Relaxed structures from a DFT study of interstitial P in InSe (R3m)

They can include metastable forms and reference structures, such as a clean host or a free molecule. Learned potentials proposed many of the starting structures, and made any amorphous part.

A periodic cell (In24PSe24, charge -1), relaxed in r2SCAN+rVV10:
49
Lattice="-8.0384 2.3205 -8.4174 -2.0096 -8.1217 -8.4174 -10.048 1.1602 8.4174" pbc="T T T"
In -10.011 -5.775 -14.056
Se -10.129 -3.427 -12.948
Se -8.111 -2.396 -9.945
Se -10.049 -5.823 -9.717
Se -5.977 -5.79 -9.705
Se -12.019 -2.392 -9.64
In -8.014 -4.607 -8.491
In -9.954 -1.202 -8.477
In -16.107 -4.764 -8.424
In -12.071 -4.733 -8.417
In -14.039 -1.216 -8.433
P -5.074 -1.673 -6.754
In -4.115 -4.263 -5.805
In -12.077 -4.716 -5.661
In -8.026 -4.559 -5.704
In -14.05 -1.152 -5.666
In -9.958 -1.172 -5.69
In -16.148 -4.708 -5.639
Se -10.011 -5.822 -4.453
Se -5.97 -5.703 -4.519
Se -16.068 -2.313 -4.451
Se -12.015 -2.346 -4.489
In -5.97 -1.176 -4.543
Se -14.113 -5.856 -4.422
Se -14.034 1.187 -4.437
Se -10.046 1.16 -4.439
Se -8.244 -2.434 -4.125
Se -6.062 1.42 -4.086
Se -3.702 -2.489 -3.831
Se -13.856 -1.274 -1.631
Se -16.06 2.365 -1.472
Se -11.938 -4.746 -1.379
Se -9.975 -1.216 -1.374
Se -7.966 -4.739 -1.275
Se -5.987 -1.183 -1.28
Se -12.068 2.265 -1.292
Se -1.92 -1.161 -1.245
In -16.007 -0.092 -0.558
In -13.911 -3.472 -0.127
In -9.989 -3.525 -0.072
In -12.035 -0.109 -0.07
In -8.048 -0.025 -0.047
In -3.955 0.013 -0.044
In -17.973 3.442 0.001
In -10.074 -3.471 2.715
In -12.335 -0.061 2.7
In -8.057 -0.027 2.722
In -3.997 0.053 2.724
Se -10.072 -1.149 3.938
